Computed values

With M06-HF, we obtain for BaCu2Se2 in Pnma (+3% biaxial strain in the (001) plane) a theoretical energy band gap of 7.1 eV. When unstrained BaCu2Se2 (Pnma) is measured, the band gap is 1.8 eV (powder, 295 K, diffuse reflectance).
Calculations on NiPdCo4 in Cm with r2SCAN yield a mean density of states in a window of roughly ±0.2 eV centred on E_F of 0.870 states/eV per atom, a spin polarization ratio near the Fermi energy of -70.09 % and a largest on-site spin moment of 2.019 Bohr magnetons.
With LDA (VWN), we obtain for β-gallium selenide in P6_3/mmc a theoretical minimum direct energy gap of 0.772 eV. Measurements on it find a smallest direct gap of 1.97 eV (powder, diffuse reflectance).
Calculations on InGaZnO4 (IGZO) in R3m (+0.5% biaxial strain in the (10-10) plane) with PBEsol (remark: doubtful) yield a hole conductivity effective mass (directional harmonic mean) of 1.051 m_e.
With PBEsol, we obtain for Bi2SnGaAl in I-4m2 a mean atomic volume of 25 Å^3/atom.
Calculations on hexagonal tungsten trioxide in P6/mmm (+1% biaxial strain in the (11-20) plane) with PBEsol yield a total energy per atom referenced to zero strain of 4.293 meV per atom and a mean in-plane stress σ_∥ (positive = tensile) of 4.829 GPa.
With LAK, we obtain for AlPd2Pt in P4/mmm a mean density of states in a window of roughly ±0.2 eV centred on E_F of 0.792 states/eV per atom and an average Fermi velocity of 3.705 10⁵ m/s.
Calculations on RuIr in P-3m1 with BLYP yield a mean atomic volume of 15 Å^3/atom.
Calculations on Zr10CrW in P-1 (+1.6% biaxial strain in the (001) plane) with PBEsol yield a mean density of states in a window of roughly ±0.4 eV centred on E_F of 1.380 states/eV per atom, a total energy per atom referenced to zero strain of 5.099 meV per atom and a mean in-plane stress σ_∥ (positive = tensile) of 2.356 GPa.
With rVV10, we obtain for C26H16O2 in P2_1/c (remark: doubtful: the cell isn't fully relaxed) a hole conductivity effective mass (directional harmonic mean) of 1.772 m_e.
With HSE12s, we obtain for a sheet of MoWO6 a theoretical energy band gap of 2.9 eV.
Calculations on Hg2CsP in I4_1/amd with SOGGA11 (remark: doubtful: it includes the strain energy of another functional's geometry) yield a formation energy of 0.0 eV/atom.